DFT results

formula  symmetry  system  method  remark  result  measured
Sc2Sn4Y  Immm  -  PET-OMat-S (machine-learned potential)  -  ΔH_f -0.48 eV atom⁻¹  -
C2H7N3O2  P-1  at 2 GPa  LDA  -  CBM effective mass 2.79 m_e  -
I3OP  Pmn21  +1% uniaxial strain along [001]  PET-MAD-S 1.6+D3(BJ) (machine-learned potential)  -  elastic strain energy 0.086 meV atom⁻¹; uniaxial tensile stress (negative in compression) 0.072 GPa  -
Si  Ia-3  +1.5% uniaxial strain along [110]  GFN1-xTB (tight binding)  -  atomic volume 20.3 Å³ per atom  unstrained Si (Ia-3): volume = 18.26 Å³/atom (diffraction)
C4F12O5Sb2  C2/c  at 4 GPa  PET-MAD-S 1.6+D3(BJ) (machine-learned potential)  without LO-TO splitting  maximum zone-center phonon frequency (no LO-TO splitting) 1637 cm⁻¹  -
Cr8TaZr3  R3m  -  SevenNet-0 (machine-learned potential)  -  lowest zone-center optical phonon frequency (negative if imaginary) 78.97 cm⁻¹  -
Au3Mg4  I4/mmm  +1.2% biaxial strain in the (110) plane  r²SCAN  -  atomic volume 18.8 Å³ per atom  -
HgInPS  R3m  on the lattice of HgInPSe  PET-OMat-S (machine-learned potential)  -  single-crystal elastic constant C44 20.22 GPa; VRH Poisson's ratio 0.246; longitudinal sound speed in the polycrystalline material 3.530 km/s; v_t (polycrystal) 2.048 km/s; Debye temperature from elastic constants 221.9 K  -